Simulation summary

Within PBEsol+U+V (U and V by linear response), vanadium(IV) oxide(B) (element: V) is found to have a PBEsol+U+V band gap of 1.70 eV. In experiments on it, the band gap is 0.6 eV (give or take 0.1, in a phase that strain holds, at an unstated temperature, by infrared spectroscopy and ellipsometry, on a twinned crystal).
Sr4Ca3Co4SnP8O32 (P1, triclinic) (element: Co) was studied in PBEsol+U+V (U and V by linear response), where its PBEsol+U+V band gap equals 3.65 eV.